Calculated properties

a (0 1 0)-oriented Pb5STe4 surface (C2/m) (9.0 Å film) was studied in HSE06, where its calculated band gap equals 1.36 eV. Within HSE06, CdAs4 (P2_1/c) (remark: doubtful) is found to have a calculated band gap of 0.33 eV. Ni2Co2Ta7Zr (Cmm2) was studied in PBEsol, where its calculated band gap equals 0.00 eV. a (1 0 0)-oriented Zn3STe2 surface (Imm2) (12.4 Å film) was studied in r²SCAN, where its calculated band gap equals 2.35 eV. Within HSE06, Bi4ZnMgBa4 (I222) is found to have a calculated band gap of 0.85 eV. ThAsS (P4/nmm) was studied in HSE06, where its calculated band gap equals 0.00 eV. PdRb2Se2 (Immm) was studied in PBEsol, where its calculated band gap equals 0.84 eV. Within sX-LDA, InAlCdO4 (Imma) is found to have a calculated band gap of 2.89 eV. The (100) surface of BaAu2 (I41/amd) (8.9 Å film) was studied in HSE12, where its calculated band gap equals 0.00 eV. a (1 1 0)-oriented Bi4S3Se3 surface (Pmc2_1) (7.8 Å film) was studied in HSEsol, where its calculated band gap equals 1.70 eV. Y2Lu2As2SbBi (P2/m) was studied in r²SCAN, where its calculated band gap equals 0.00 eV. Within HSEsol, a (10-11) film of Na2Li2PbSb2 (about 8 Å thick (on the ordered crystal's own axes), with Ag for the outermost Li) is found to have a calculated band gap of 0.63 eV. Within HSEsol, a 2D sheet of HgHI (P1) (1 layer) is found to have a calculated band gap of 2.38 eV. Within LDA, Ni6Ge2Si (P-62m) is found to have a calculated band gap of 0.00 eV. a (1 0 0)-oriented CrNbTe5 surface (P2_1/m) (8.8 Å film) was studied in LDA, where its calculated band gap equals 0.00 eV. Within optB88-vdW, the (010) surface of CsHgFCl2 (P21/m) (9.0 Å film) (remark: doubtful: the cells may differ in a second way, such as a distortion that only some of them made, so their differences needn't come from the stated change) is found to have a calculated band gap of 2.60 eV. Within HSE06, Ca2SrPSb (P4mm) is found to have a calculated band gap of 2.06 eV. IrSb2 (P2_1/c) was studied in N12-SX, where its calculated band gap equals 0.80 eV. Experimentally, IrSb2 (P21/c) has a band gap of 0.98 eV (polycrystal, from high-temperature transport measurements). a (11-20)-oriented SnMgF6 surface (R-3) (8.0 Å film) was studied in HSE12, where its calculated band gap equals 7.83 eV. a (1 0 0)-oriented In8Au surface (I4/mmm) (19.6 Å film) was studied in HSE06, where its calculated band gap equals 0.00 eV. Within PBEsol, Be2Hf (Cmmm) is found to have a calculated band gap of 0.00 eV. Within PBEsol, a (1 1 0)-oriented CdSiN2 surface (I-42d) (6.7 Å film) is found to have a calculated band gap of 1.35 eV. Within LDA, Cs2RbKCd4Sb4 (C2/m) (remark: doubtful: the gap is so narrow that the bands may be crossed or inverted) is found to have a calculated band gap of 0.05 eV. a (1 0 0)-oriented InPt2Sr2 surface (C2/c) (5.0 Å film) was studied in HSE06, where its calculated band gap equals 0.00 eV. The (001) surface of SrBiAs (Cmcm) (4.3 Å film) was studied in HSE12, where its calculated band gap equals 0.00 eV. Within HSE06@PBE, a (11-20)-oriented Tl3AsSe3 surface (R3m) (9.8 Å film) is found to have a calculated band gap of 1.79 eV. When bulk Tl3AsSe3 (R3m) is measured, the band gap is 1.3 eV. Within HSEsol, wurtzite MgS (P63mc) is found to have a calculated band gap of 4.38 eV. Co3Nb (Pmmn) was studied in TM, where its calculated band gap equals 0.00 eV. Within HSE06, the (10-10) surface of SrNi3Ge2 (P63/mmc) (10.4 Å film) is found to have a calculated band gap of 0.00 eV. a (1 0 0)-oriented CdCa2AsSb surface (Cmc2_1) (4.4 Å film) was studied in HSE06, where its calculated band gap equals 0.84 eV. Within HISS+SOC, a (110) film of MgSbSe2Br (about 11 Å thick (on the ordered crystal's own axes), with I for the outermost Br) is found to have a calculated band gap of 2.40 eV. AuPd5As (P4/mmm) was studied in SCAN, where its calculated band gap equals 0.00 eV.